DFT results

PBEsol+D3 predicts that Al3B3N5P (P3m1, trigonal) (at 2 GPa) has a calculated electronic band gap of 0.00 eV.
GW (G₀W₀@PBE) gives HfNiGe (F-43m, cubic) (+2% (001) biaxial strain) a calculated electronic band gap of 0.98 eV.
As measured, Cs2AgBiBr6 (Fm-3m) has a band gap of 1.95 eV (double perovskite, single crystal, indirect). HSE06@PBE predicts that cubic Cs2AgBiBr6 has a calculated electronic band gap of 2.05 eV.
optB88-vdW predicts that CdSnSSe (R3m, rhombohedral) (in the unit cell of PbSnSSe) has a calculated electronic band gap of 0.45 eV.
DFT (LDA) predicts that a two-dimensional structure of InS has a calculated electronic band gap of 1.49 eV.
DFT (LDA) gives PtAgCu3 (R3m, rhombohedral) a calculated electronic band gap of 0.00 eV.
In experiments on unstrained La2O3 (P-3m1), the band gap is 5.4 eV (single crystal, optical absorption edge). GW (G₀W₀@PBE) gives hexagonal La2O3 (-3% (0001) biaxial strain) (remark: doubtful: the step to a band edge, which was taken from another method's bands, may not hold here) a calculated electronic band gap of 5.35 eV.
Experiment gives CdTe (P63mc) a band gap of 1.47 eV (film, UV-Vis absorption). HSE06@PBE predicts that wurtzite CdTe (P63mc) has a calculated electronic band gap of 1.37 eV.
DFT (r2SCAN) predicts that RuCoSi2 (P4/mmm, tetragonal) (at 6 GPa) has a calculated electronic band gap of 0.00 eV.
In the lab, Zr3N4 (phase not stated) shows a band gap of 2.2 eV (approximate value). PBE0@PBE predicts that Zr3N4 (I-43d, cubic) has a calculated electronic band gap of 3.42 eV.
In experiments on KTa0.5Nb0.5O3 (alloy) at ambient pressure, the band gap is 3.6 eV. GW (G₀W₀@PBE) predicts that K2TaNbO6 (Fm-3m, cubic) (at 7.5 GPa) has a calculated electronic band gap of 3.11 eV.
DFT-PBEsol predicts that NaBaCeNbO6 (F-43m, cubic) has a calculated electronic band gap of 2.21 eV.
In experiments on Si0.5Ge0.5 (alloy, amorphous), the optical gap is 1.43 eV (film, hydrogenated a-Si,Ge:H, about 50 at.% Ge, magnetron sputtered, Tauc plot). GW (G₀W₀@PBE) gives SiGe (R-3m, rhombohedral) a calculated electronic band gap of 0.93 eV.
hybrid DFT (HSE06) gives Pb2TiZrO6 (P4/mmm, tetragonal) a calculated electronic band gap of 3.35 eV.
DFT (r2SCAN) predicts that In4Te2SeS (P3m1) (+0.75% biaxial strain in the (0001) plane) has a calculated electronic band gap of 0.51 eV.
DFT-PBEsol predicts that PdPtSbCd (P3m1, trigonal) has a calculated electronic band gap of 0.00 eV.